First-principles data

triclinic GdBi₃₀CrSe₄₀S₈ (P1, No. 1) | r2SCAN+rVV10 | bulk modulus B: 30 GPa
monoclinic Li₈Hf₇N₁₂ (lithium hafnium nitride) (C2/m, No. 12) | r2SCAN meta-GGA | bulk modulus B: 162 GPa
cubic ScTiN₂ (scandium titanium nitride) (Fd3̄m, No. 227) | r2SCAN meta-GGA | bulk modulus B: 255 GPa
trigonal Zn₂Al intermetallic (P3̄m1, No. 164) | r2SCAN+rVV10 | bulk modulus B: 92 GPa
cubic Cs₃LaF₆ (cesium lanthanum fluoride) (Ia3̄, No. 206) | r2SCAN+rVV10 | bulk modulus B: 26 GPa
orthorhombic BaLaCuThS₅ (Fmmm, No. 69) | r2SCAN meta-GGA | bulk modulus B: 69 GPa
MgCoAlO4 (P4122) | r2SCAN meta-GGA | bulk modulus B: 207 GPa
Sr-åkermanite (Sr2MgSi2O7) (P-421m) | r2SCAN+rVV10 | bulk modulus B: 97 GPa; vs measured: bulk modulus 107 GPa (high-pressure synchrotron X-ray diffraction)
rhombohedral Ba₆Ca₆Mg(CO₃)₁₃ (R3, No. 146) | r2SCAN meta-GGA | bulk modulus B: 64 GPa
orthorhombic Cs₅LaBi₄Te₁₀ (cesium lanthanum bismuth telluride) (Cmcm, No. 63) | r2SCAN+rVV10 | bulk modulus B: 28 GPa
hexagonal W₆Re₂PtC₇ (tungsten rhenium platinum carbide) (P6̄m2, No. 187) | r2SCAN meta-GGA | bulk modulus B: 389 GPa
Cu2CdSnTe2Se2 (Fmm2) | r2SCAN+rVV10 | bulk modulus B: 57 GPa
cubic Zr₃MoN₆ (zirconium molybdenum nitride) (Ia3̄, No. 206) | r2SCAN meta-GGA | bulk modulus B: 230 GPa
Ta8As3Se (P4mm) | r2SCAN+rVV10 | bulk modulus B: 109 GPa
tetragonal Ti₅GeO₁₂ (I4̄m2, No. 119) | r2SCAN+U | bulk modulus B: 199 GPa
hexagonal LiCo₃B₂ (lithium cobalt boride) (P6/mmm, No. 191) | r2SCAN meta-GGA | bulk modulus B: 175 GPa
rhombohedral Ti₃Pt₂Au₂C₂ (titanium platinum gold carbide) (R3̄m, No. 166) | r2SCAN meta-GGA | bulk modulus B: 190 GPa
hexagonal LiBaAs (lithium barium arsenide) (P6̄m2, No. 187) | r2SCAN meta-GGA | bulk modulus B: 37 GPa
CuAl2PN4 (I-42m) | r2SCAN meta-GGA | bulk modulus B: 221 GPa
LaIrS3 (Pnma) | r2SCAN meta-GGA | bulk modulus B: 103 GPa
rhombohedral In₄TiSe₂S₆ (R3m, No. 160) | r2SCAN+rVV10 | bulk modulus B: 54 GPa
hexagonal KNbW₆S₁₄ (potassium niobium tungsten sulfide) (P6̄, No. 174) | r2SCAN+rVV10 | bulk modulus B: 37 GPa
WMo3N6 (P63/mcm) | r2SCAN meta-GGA | bulk modulus B: 272 GPa
NaTi2TaN4 (P63/mmc) | r2SCAN meta-GGA | bulk modulus B: 202 GPa